{"formula": "Ti3TaC", "sg": "Pm-3m", "xc": "TM", "average volume per atom [Å³ per atom]": 15}
{"formula": "Lu₂BiPO₆", "sg": "R3m", "xc": "PBEsol", "remark": "without LO-TO splitting", "highest-frequency Γ mode without LO–TO splitting [1/cm]": 788}
{"formula": "Sn₂PtS₃Se₃", "sg": "P3m1", "case": "at 2 GPa", "xc": "LDA", "average volume per atom [Å³ per atom]": 20}
{"formula": "GaSeS", "sg": "Pmna", "xc": "PBEsol", "remark": "doubtful: it relaxed to a cell whose proportions differ from the given one's by over 8%", "softest optical mode frequency at q = 0 (negative if unstable) [1/cm]": 48.87, "mean clamped-ion dielectric constant": 8.499, "polarization-averaged long-wavelength refractive index": 2.915}
{"formula": "MgIr₂", "sg": "Fd3̄m", "xc": "MACE-MPA-0 (machine-learned potential)", "modulus of rigidity (Hill average) [GPa]": 57.72, "E_Hill [GPa]": 156.1, "C11 [GPa]": 229.0, "C12 [GPa]": 148.8, "C44 [GPa]": 73.70, "ν_VRH": 0.352}
{"formula": "alpha-As₂Te₃", "sg": "C2/m", "case": "-3% uniaxial strain along [001]", "xc": "r2SCAN+D3(BJ)", "remark": "without LO-TO splitting", "highest-frequency Γ mode without LO–TO splitting [1/cm]": 203, "measured": "unstrained As2Te3 (alpha, monoclinic, C2/m): highest zone-centre phonon 200 cm⁻¹ (powder, 300 K, Raman spectroscopy)"}
{"formula": "K₂Na₂TiTe₄", "sg": "C222", "xc": "LDA", "hole effective mass (harmonic mean over directions) [m0]": 0.890}
{"formula": "SrIr₂In₂", "sg": "I4/mmm", "xc": "BEEF-vdW", "K0 [GPa]": 88}
{"formula": "NbMoSeTe₃", "sg": "P3m1", "case": "+3% biaxial strain in the (0001) plane", "xc": "r2SCAN+rVV10", "degree of spin polarisation around EF [%]": -63.14, "largest single-site spin moment (m_max) [μB]": 0.614, "strain-induced change in total energy [meV per atom]": 21.07, "direction-averaged in-plane stress σip (positive for tension) [GPa]": 4.216}
{"formula": "Y₂H₂O₂SeS", "sg": "Pm", "case": "on the lattice of In2H2O2SeS", "xc": "r2SCAN", "calculated energy band gap [eV]": 2.6}
{"formula": "Al₂C", "sg": "P6₃/mmc", "xc": "LDA", "formation energy from the elements [eV per atom]": 0.0}
{"formula": "TiSnS₂Te₂", "sg": "C2", "case": "on the lattice of WSnS2Te2", "xc": "HSE06", "calculated energy band gap [eV]": 1.1}
{"formula": "YTaN₂", "sg": "P6₃/mmc", "xc": "r2SCAN+SOC", "electronic density of states near the Fermi level (within about 0.2 eV) [states/eV per atom]": 0.025}
{"formula": "PbMg₄SeTe₄", "sg": "I4/mmm", "case": "at 4 GPa", "xc": "HSE06", "calculated energy band gap [eV]": 0.9}
{"formula": "HgZn₂SeTe₂", "sg": "Imm2", "case": "+0.5% uniaxial strain along [010]", "xc": "r2SCAN", "softest optical mode frequency at q = 0 (negative if unstable) [1/cm]": 26.97}
{"formula": "NiRh₃Al₆", "sg": "Amm2", "xc": "MACE-MPA-0 (machine-learned potential)", "formation energy from the elements [eV per atom]": -0.8}